{"compound": "In4Al4P3As5", "space_group": "Cm", "method": "PBE0", "computed band gap E_g [eV]": 2.28}
{"compound": "YSc2In3S6", "space_group": "C2/m", "method": "SevenNet-0 (machine-learned potential)", "cell volume per atom [Å³/atom]": 24.1}
{"compound": "MgAu2Sn", "space_group": "P4/mmm", "method": "HSE", "cell volume per atom [Å³/atom]": 19.3}
{"compound": "SrZnO2", "space_group": "R-3m", "method": "r²SCAN+D4", "direction-averaged hole mass m_h (harmonic mean) [m0]": 1.389}
{"compound": "InTaO4", "space_group": "F-43m", "method": "r²SCAN", "remark": "without LO-TO splitting", "highest-frequency Γ mode without LO–TO splitting [1/cm]": 1015, "measured": "InTaO4 (P2/c): highest zone-centre phonon = 829 cm⁻¹ (powder, Raman scattering)"}
{"compound": "Ga5AlP3As3", "space_group": "P3m1", "method": "r²SCAN", "direction-averaged hole mass m_h (harmonic mean) [m0]": 0.214}
{"compound": "Al3Ge", "space_group": "Pm-3m", "method": "HSE", "mean density of states in a window of roughly ±0.2 eV centred on E_F [states/eV per atom]": 0.344}
{"compound": "WTaCu2", "space_group": "P-6m2", "method": "r²SCAN", "mass per unit volume [g cm⁻³]": 13.98, "mean distance to the closest neighbouring atom [Å]": 2.722, "a-axis length [Å]": 2.722, "unit-cell parameter c [Å]": 9.108, "mean W-site bond distance (CN = 12) [Å]": 2.728}